DFT results

Cr2Si in P-3m1 was studied in DFT (PBE) (remark: doubtful), where its theoretical density equals 6.133 g/cc, its avg. NN distance r_NN equals 2.449 Å, its a-axis length equals 4.082 Å, its c lattice constant equals 4.957 Å and its mean distance d_avg of the 8 nearest atoms from the Cr site equals 2.497 Å.
Within DFT (PBE), Te-I is found to have a bulk modulus of 21 GPa. In experiments on Te (P3221), the bulk modulus is 22 GPa (trigonal).
ferroelectric orthorhombic HfO2 (-1% equibiaxial strain in (001)) was studied in DFT (PBEsol), where its mean atomic volume equals 10.7 A^3/atom. As measured, unstrained HfO2 (P21/c) has a volume of 11.53 Å³/atom (diffraction).
MoVC2 in P-3m1 was studied in DFT (PBE), where its enthalpy of formation equals -0.11 eV/atom.
wurtzite CdS in P63mc was studied in HSE06@PBE, where its calculated band-gap energy equals 1.98 eV. In experiments on it, the band gap is 2.42 eV (hexagonal).
Within CHGNet 0.3.0 (machine-learned potential), Tl2SnCl6 in Fm-3m (under 1 GPa) (remark: without LO-TO splitting) is found to have a top zone-centre optical mode of 298 1/cm.
Within DFT (PBE), Ti5Nb in Pmm2 is found to have a DOS near E_F (about ±0.2 eV) of 1.195 states/eV per atom.
tetragonal WO3 in P4/nmm was studied in DFT (PBEsol), where its Voigt–Reuss–Hill shear modulus equals 100.0 GPa, its isotropic Young's modulus in the Voigt–Reuss–Hill (VRH) scheme equals 254.7 GPa, its c11 equals 351.4 GPa, its c12 equals 207.5 GPa and its c13 equals 100.1 GPa.
rhombohedral Al4C3 was studied in DFT (PBEsol), where its lowest optical phonon frequency at Γ (imaginary shown as negative) equals 167.8 1/cm, its mean electronic dielectric constant ε_∞ equals 8.106 and its isotropically averaged refractive index n(λ → ∞) equals 2.847. In experiments on Al4C3 (R-3m), the refractive index is 2.7 (hexagonal, at 589 nm).
anatase-type ZrO2 in I41/amd (+1% biaxial strain in the (001) plane) was studied in DFT (PBEsol), where its perpendicular strain ε_⊥ along the (001) normal equals -1.267 %.
Within DFT (PBE), a two-dimensional crystal of WMoS2Se2 (ε_xx = +3.2%, other strain components zero, x ∥ shortest lattice vector) is found to have a calculated band-gap energy of 1.31 eV.
Within PET-OMAD-S (machine-learned potential), Ge5Si11 in Pm (+1% equibiaxial strain in (010)) is found to have an energy difference ΔE with respect to the unstrained lattice of 2.309 meV per atom and a mean in-plane stress (negative in compression) of 1.734 GPa.
In2GaAlS6 in P-6m2 was studied in PBEsol+D3(BJ), where its hole effective mass (harmonic mean over directions) equals 0.792 m₀.
Within r²SCAN+rVV10, CaSnO2 in R3m (keeping the BaSnO2 lattice) is found to have a calculated direct band gap of 2.264 eV.
In3Cu5O4 in Cm (-3% biaxial strain parallel to (010), zero out-of-plane strain) was studied in DFT (PBEsol), where its energy difference ΔE with respect to the unstrained lattice equals 16.58 meV per atom and its mean in-plane stress (negative in compression) equals -5.699 GPa.
Within r²SCAN+D3(BJ), demicheleite-(I) (BiSI) in Pnma is found to have a calculated band-gap energy of 2.11 eV. When BiSI (Pnma) is measured, the band gap is 1.63 eV (band-edge photoluminescence peak at room temperature).